Calculated properties

crystal, space group, system, method, remark, result, expt.
PbSnSSe, R3m, "(11-20) surface, 6.3 Å film", HSE06, -, electron affinity 3.8 eV, -
D03 Mg3La, -, "(110) surface plane, 10.5 Å thin film", r2SCAN, doubtful: it includes the strain energy of another functional's geometry, surface energy 0.9 J/m², -
2H-TaS2, -, "Se at the S position, on 1 of 16 sublattice sites", PBE+D3(BJ), -, lattice constant a 3.311 Å; lattice constant c 11.79 Å; mean distance from the doped site to its 3 nearest neighbours 2.605 Å; change in volume per atom 1.052 %, -
C54-TiSi2, -, -, PBE, -, volume 14 Å³ per atom, volume = 14.14 Å³/atom (diffraction)
B2 CoFe, -, "(110) surface plane, 12.1 Å thin film", PBE, -, work function 4.9 eV, -
BiSbSeTe2, R3m, -, optB88-vdW, -, bulk modulus 30 GPa, -
NbMoCN, P3m1, -, PET-MAD-S 1.6 (machine-learned potential), -, shear modulus (Hill average) 153.3 GPa; Young's modulus (Hill average) 386.6 GPa; elastic constant C11 490.3 GPa; elastic constant C12 234.6 GPa; elastic constant C13 97.38 GPa; elastic constant C33 583.4 GPa, -
ZnGeS3, "R3c, rhombohedral", -, PBE+D3(BJ), -, volume 18 Å³ per atom, -
CsKNaAlH6, "F-43m, cubic", -, PBEsol+D3(BJ), -, longitudinal speed of sound in a polycrystal 4.746 km/s; transverse speed of sound in a polycrystal 2.933 km/s; elastic Debye temperature 405.7 K, -
MnCoPdNi, "Pmm2, orthorhombic", -, PBE, -, density of states within about 0.2 eV of the Fermi level 0.770 states/eV per atom; mean Fermi velocity 2.933 10⁵ m/s; spin polarisation near the Fermi level -55.71 %; largest spin moment on one atom 3.478 μB, -
MnCoF4, Cmm2, "neutral Mn-on-Co antisite, 24-atom cell", LAK, -, net spin moment of the cell 2 μB; largest spin moment on one atom 4.615 μB, -
Al2CS, "P3m1, trigonal", "Ga at the Al position (4-fold site), on 1 of 18 sublattice sites", PBEsol, -, substitution energy 0.8 eV, -
ordered Al0.75Ga0.25N, "Pm-3m, cubic", "neutral N-site vacancy (next to 6 Al), cell size N_atoms = 32", LDA, doubtful, net spin moment of the cell 0.015 μB; largest spin moment on one atom 0.000 μB, -
Ga4P3N, "P-43m, cubic", -, PBE, -, volume 18 Å³ per atom, -
Sc3AlGa2N6, C2/m, -, PBE, -, static permittivity 45, -
ordered Mg0.5Zn0.5GeO2, "Pm, monoclinic", -, PBEsol, -, mean distance from Zn to its 3 nearest neighbours 1.958 Å, -
rutile TiO2, P42/mnm, "neutral Ti vacancy, under -1% of biaxial strain in the (001) plane, 48-atom cell, O-rich", PBEsol, -, defect formation energy 5.6 eV, -
SrHfTe6, "Amm2, orthorhombic", "two-dimensional (2D) nanosheet, 2 monolayers", PBE+D3(BJ), -, mean distance to the nearest neighbour 3.060 Å; height between the outermost atoms 21.86 Å; mean spacing of the layers 12.64 Å, -
TiNbRu4Al2, P4/mmm, "neutral Nb vacancy, 32-atom cell, from the pure elements", r2SCAN, -, defect formation energy 5.1 eV, -
Mg3HgSTe3, P3m1, "(11-20) surface, 8.9 Å film", PW91, -, ionization potential 5.4 eV, -
RuNiSi2, "Pmn2_1, orthorhombic", "(100) surface plane, 4.5 Å thin film", HSE06, -, computed band gap 0.0 eV, -
calcite-type ScBO3, -, -, LDA, -, energy of formation -3.4 eV per atom, -
Na3AsSe3, P213, -, PBEsol, -, lattice constant a 8.813 Å, "a = 8.925 Å (single crystal, single-crystal X-ray diffraction)"
Fe7CoNi6, P4/mmm, -, PET-OMat-S (machine-learned potential), -, bulk modulus 164 GPa, -
MgCdZnO3, "C2/m, monoclinic", -, PBEsol, -, mean distance from Mg to its 6 nearest neighbours 2.164 Å; mean distance from Cd to its 6 nearest neighbours 2.295 Å, -
β-ZrSi, "Cmcm, orthorhombic", "(001) surface plane, 5.7 Å thin film", PBE, -, work function 3.8 eV, -
SiGe, Pmma, "(100) surface, 9.9 Å film, hydrogen-capped", r2SCAN, -, computed smallest direct gap 1.394 eV, -
Na2ClF, "P4/mmm, tetragonal", "(110) surface plane, 13.3 Å thin film", SevenNet-0 (machine-learned potential), -, surface energy 0.1 J/m², -
Si3Ge5, P-43m, -, PBE, -, volume 22 Å³ per atom, -
EuGe2-type BaSi2, -, "(11-20) surface plane, 8.1 Å thin film", PET-OMat-S (machine-learned potential), -, surface energy 0.5 J/m², -
cassiterite (SnO2), -, "(100) surface plane, 7.2 Å thin film", PBE+D3, -, surface energy 1.3 J/m², -
Sc3In2GaN6, "C2, monoclinic", -, PET-OMat-S+D3(BJ) (machine-learned potential), -, bulk modulus 191 GPa, -